B3LYP run on Cd₄P₂I₃ (Pbca, No. 61) finished: computed energy gap = 2.4 eV
r2SCAN run on Cs₂ZnGe₃Te₈ (P2₁2₁2₁, No. 19) finished: volume = 38 A^3/atom; vs measured: volume = 35.86 Å³/atom (293 K, diffraction)
B3LYP run on Ca₂InNbO₆ (P2₁/c, No. 14) finished: electronic part of the relative permittivity (εel) = 4.16
revPBE+D3 run on xenotime YPO₄ finished: volume = 12 A^3/atom; vs measured: volume = 11.90 Å³/atom (diffraction)
optB88-vdW run on ε-TeI₄ finished: volume = 42 A^3/atom
PBE+U run on EuVO₄ (I4₁/amd, No. 141) finished: volume = 14 A^3/atom
vdW-DF3-opt2 run on GdRh₂Si₂ (I4/mmm, No. 139) finished: volume = 16 A^3/atom
QSGW with the vertex run on hexagonal CdSe, geometry optimized at the r²SCAN+rVV10 level finished: computed energy gap = 2.0 eV; vs measured: band gap = 1.74 eV (hexagonal)
r2SCAN run on Pd2Ga (Pnma) finished: ΔHf = -0.6 eV per atom; vs measured: formation enthalpy = -193.2 kJ/mol (powder, direct synthesis calorimetry)
r2SCAN run on RbAg₂SbS₄ (P3₂21, No. 154) finished: computed minimum direct energy gap = 1.17 eV
rev-vdW-DF2 run on cervantite (SbO₂) finished: computed minimum direct energy gap = 2.06 eV; vs measured: band gap = 3.26 eV (powder, UV-vis absorption at room temperature)
r2SCANh run on matlockite-type BiOI finished: volume = 26 A^3/atom; vs measured: volume = 24.34 Å³/atom (295 K, diffraction)
PBE0 run on OsSb2 (Pnnm) finished: ΔHf = -0.2 eV per atom; vs measured: formation enthalpy = -22.2 kJ/mol, or -0.0767 eV/atom (powder, high-temperature direct synthesis calorimetry)
vdW-DF2 run on YbPO₄ (I4₁/amd, No. 141) finished: volume = 13 A^3/atom; vs measured: volume = 11.52 Å³/atom (diffraction)
r2SCAN run on La2O2(SO4) (C2/c) finished: ΔHf = -3.0 eV per atom
optB88-vdW run on c-In₂O₃ finished: ΔHf = -1.8 eV per atom; vs measured: formation enthalpy = -221.3 kcal/mol (298 K)
revPBE+D3 run on SbF3 (Ama2) finished: volume = 17 A^3/atom; vs measured: volume = 16.76 Å³/atom (diffraction)
r2SCAN run on rutile MgF2 (P42/mnm) finished: electronic part of the relative permittivity (εel) = 1.95; vs measured: electronic permittivity = 1.9 (rutile)
HSEsol run on antifluorite Rb₂O (Fm3̄m, No. 225) finished: volume = 24 A^3/atom; vs measured: volume = 25.52 Å³/atom (diffraction)
vdW-DF-cx run on spinel HgCr₂Se₄ finished: spin contribution to the Cr magnetic moment = 2.84 Bohr magnetons; vs measured: ordered moment = 3 μB (for Cr, 2 K, saturation magnetization per Cr ion)
r2SCANh run on alpha-TeO2 (P41212) finished: electronic part of the relative permittivity (εel) = 4.71; vs measured: electronic permittivity = 5.38 (alpha, tetragonal paratellurite, single crystal, along c, 300 K, FT-IR reflectance)
vdW-DF3-opt2 run on CdI2-type CoBr₂ finished: modulus of elasticity in shear (isotropic) = 11.2 GPa, polycrystalline Young's modulus E = 29.4 GPa, Poisson's ratio (polycrystalline average) = 0.315, stiffness matrix element C11 = 58.0 GPa, stiffness matrix element C12 = 31.4 GPa, stiffness matrix element C13 = 11.5 GPa
PBE run on gillespite I (BaFeSi₄O₁₀) finished: bulk elastic modulus = 82 GPa; vs measured: bulk modulus = 62 GPa (gillespite I (tetragonal), single crystal, isothermal, static compression)
PBEsol run on Pt5Se4 (P21/c) finished: volume = 18 A^3/atom; vs measured: volume = 18.35 Å³/atom (diffraction)